Simulation summary

HSE06 hybrid DFT run on SnGe2O6 in C2/c finished: calculated direct band gap = 4.33 eV
r²SCAN+U run on CuNbO3 in R3c finished: calculated direct band gap = 1.56 eV; vs expt.: CuNbO3 (C2/m): smallest direct gap = 2.09 eV (powder, diffuse reflectance)
HSE06 hybrid DFT run on Ba2ZnF6 in I4/mmm finished: calculated direct band gap = 8.12 eV
HSE06 hybrid DFT run on Cr1 F3 O3 Rb1 V1 in P2₁/m, no. 11 finished: calculated direct band gap = 3.19 eV, D_calc = 3.78 g/cm^3, decomposition energy (negative if stable) = 25 meV per atom
HSE06 hybrid DFT run on Al2 Be4 O7 in R3m, no. 160 finished: calculated direct band gap = 7.40 eV
HSE06 hybrid DFT run on SiO₂ (silicon(IV) oxide) in C2/m, no. 12 finished: calculated direct band gap = 7.35 eV; vs expt.: SiO2 (P42/mnm): optical gap = 8.75 eV (single crystal, 290 K, optical absorption threshold)
r2SCAN meta-GGA run on F4 In1 Tb1 in Pmc2₁, no. 26 (remark: 4f levels left out) finished: calculated direct band gap = 2.35 eV
HSE06 hybrid DFT run on RaHfO3 in Pm-3m finished: calculated direct band gap = 5.25 eV, calculated band gap in the presence of spin-orbit coupling = 5.02 eV, D_calc = 10.05 g/cm^3, decomposition energy (negative if stable) = -52 meV per atom
r²SCAN+U run on O9 Ta2 V4 in P321, no. 150 finished: calculated direct band gap = 1.46 eV, calculated band gap in the presence of spin-orbit coupling = 1.32 eV
HSE06 hybrid DFT run on AlTaO₄ (aluminum orthotantalate) in P2/c, no. 13 finished: calculated direct band gap = 5.56 eV
HSE06 hybrid DFT run on B1 Ga1 Ge3 O12 Si1 Tl2 in I4̄, no. 82 finished: calculated direct band gap = 5.28 eV
HSE06+D3 run on Sn5O6 in P21/c finished: calculated direct band gap = 2.02 eV, D_calc = 6.29 g/cm^3, decomposition energy (negative if stable) = 53 meV per atom
HSE06 hybrid DFT run on Zn2Pt2SnO8 in Pnnm finished: calculated direct band gap = 2.98 eV
r²SCANh run on Cu1 N3 Zr2 in R3̄m, no. 166 finished: calculated direct band gap = 2.38 eV, D_calc = 6.05 g/cm^3, decomposition energy (negative if stable) = 25 meV per atom
HSE06 hybrid DFT run on Cu1 Li1 Pb1 Rh2 Sn1 Zr2 in R3m, no. 160 finished: calculated direct band gap = 0.83 eV
r2SCAN meta-GGA run on ordered Ga₀.₇₅Al₀.₂₅N in I4̄2m, no. 121 finished: calculated direct band gap = 2.80 eV; vs expt.: Ga0.75Al0.25N (alloy, P63mc): band gap = 3.95 eV (film, 106 nm, 300 K, spectroscopic ellipsometry)
HSE06 hybrid DFT run on Au3 Sb4 Sc3 in I4̄3d, no. 220 finished: calculated direct band gap = 1.05 eV
HSE06 hybrid DFT run on Be1 Pt4 S5 in I4̄m2, no. 119 finished: calculated direct band gap = 1.79 eV
HSE06 hybrid DFT run on Al1 Lu1 O6 Te1 in P312, no. 149 finished: calculated direct band gap = 5.52 eV
HSE06 hybrid DFT run on Ba1 Ge1 O7 Te2 in Ama2, no. 40 finished: calculated direct band gap = 3.88 eV
HSE06 hybrid DFT run on InGaAsP in I212121 finished: calculated direct band gap = 1.33 eV
HSE06 hybrid DFT run on Ge3 Se1 Te2 in P3m1, no. 156 finished: calculated direct band gap = 0.93 eV
HSE06 hybrid DFT run on CuAu-ordered GaAlN2 in P-4m2 finished: calculated direct band gap = 4.17 eV, calculated band gap in the presence of spin-orbit coupling = 4.16 eV
HSE06 hybrid DFT run on Be2 Ge3 O8 in Pmn2₁, no. 31 finished: calculated direct band gap = 3.96 eV
HSE06 hybrid DFT run on Hg3 Mo1 O4 in P2/c, no. 13 finished: calculated direct band gap = 1.94 eV, calculated band gap in the presence of spin-orbit coupling = 1.57 eV
HSEsol run on Br1 Cu4 Ge2 H1 I4 in P3̄m1, no. 164 finished: calculated direct band gap = 1.12 eV, calculated band gap in the presence of spin-orbit coupling = 0.99 eV, D_calc = 5.26 g/cm^3, decomposition energy (negative if stable) = 32 meV per atom
HSE06 hybrid DFT run on Ru1 Se6 Si2 Ti1 in R3, no. 146 finished: calculated direct band gap = 1.55 eV
HSE06 hybrid DFT run on I2 P1 Sb1 Zn4 in I4̄2m, no. 121 finished: calculated direct band gap = 2.36 eV
HSE06 hybrid DFT run on Mg1 O11 Sb4 in C2, no. 5 finished: calculated direct band gap = 2.17 eV, calculated band gap in the presence of spin-orbit coupling = 2.17 eV
HSE06 hybrid DFT run on Cs2NiTe2 in C2 finished: calculated direct band gap = 1.74 eV
HSE06 hybrid DFT run on ordered TlSe₀.₅S₀.₅ in P4/mbm, no. 127 finished: calculated direct band gap = 1.34 eV
HSEsol run on Sb2 Se1 Zn1 in R3m, no. 160 finished: calculated direct band gap = 0.72 eV, D_calc = 5.73 g/cm^3, decomposition energy (negative if stable) = 129 meV per atom